Calculated properties

AgLaTe$_2$ (Amm2, #38) was studied in r2SCAN+rVV10, where its calculated least direct gap equals 0.87 eV and its calculated band gap with spin-orbit coupling equals 0.33 eV. 3R-tantalum(IV) selenide was studied in HSE, where its calculated least direct gap equals 0.56 eV. Within HSE, alpha-anhydrous magnesium sulfate is found to have a calculated least direct gap of 7.87 eV and a calculated band gap with spin-orbit coupling of 7.79 eV. U$_2$BaTe$_5$ (I4/mcm, #140) was studied in r2SCAN+rVV10, where its calculated least direct gap equals 0.34 eV and its calculated band gap with spin-orbit coupling equals 0.09 eV. Within HSE, CoK$_5$O$_2$Se (P4/mmm, #123) is found to have a calculated least direct gap of 2.31 eV. Y$_{13}$Lu$_3$O$_{24}$ (C2, #5) was studied in HSE, where its calculated least direct gap equals 5.62 eV, its calculated band gap with spin-orbit coupling equals 5.57 eV and its calculated least direct gap with spin-orbit coupling equals 5.61 eV. Within r²SCAN, K3Hg(NO2)4(NO3) (Pnma) is found to have a calculated least direct gap of 2.89 eV and a calculated band gap with spin-orbit coupling of 2.88 eV. NpRb$_2$O$_2$F$_4$ (C2/m, #12) was studied in HSE, where its calculated least direct gap equals 4.21 eV. Experiment gives MoO3 (orthorhombic alpha-MoO3, Pnma) a smallest direct gap of 3.2 eV (nanostructure, diffuse reflectance spectroscopy) and a band gap of 3.2 eV. Within GW (G₀W₀@r2SCAN), beta′-molybdic anhydride is found to have a calculated least direct gap of 3.08 eV, a quasiparticle weight at valence top of 0.72, a quasiparticle weight at conduction bottom of 0.77, a calculated band gap with spin-orbit coupling of 3.07 eV and a calculated least direct gap with spin-orbit coupling of 3.07 eV. Within HSE, KPd2F5 (Pnma) is found to have a calculated least direct gap of 2.76 eV. Within r²SCAN, tetragonal double perovskite strontium zinc tungstate is found to have a calculated least direct gap of 3.65 eV and a calculated band gap with spin-orbit coupling of 3.33 eV. Within GW (G₀W₀@r2SCAN), MoZr$_2$O$_6$ (P-1, #2) is found to have a calculated least direct gap of 1.20 eV, a calculated band gap with spin-orbit coupling of 1.17 eV, a distance between the two spins' valence tops of 2.47 eV, a distance between the two spins' conduction bottoms of 0.28 eV, a quasiparticle weight at valence top of 0.70 and a quasiparticle weight at conduction bottom of 0.70. Ni$_2$MgTl$_3$F$_9$ (P-3m1, #164) was studied in HSE, where its calculated least direct gap equals 4.85 eV and its calculated band gap with spin-orbit coupling equals 4.61 eV. CoY$_2$RaO$_5$ (Immm, #71) was studied in r2SCAN+U, where its calculated least direct gap equals 2.76 eV and its calculated band gap with spin-orbit coupling equals 2.78 eV. Mo$_5$Hg$_2$O$_{16}$ (P2/c, #13) was studied in HSE, where its calculated least direct gap equals 3.35 eV, its calculated band gap with spin-orbit coupling equals 3.22 eV and its calculated least direct gap with spin-orbit coupling equals 3.35 eV. Tl2Nb3Br9 (C2/m) was studied in HSE, where its calculated least direct gap equals 1.43 eV, its calculated band gap with spin-orbit coupling equals 1.39 eV and its calculated least direct gap with spin-orbit coupling equals 1.42 eV.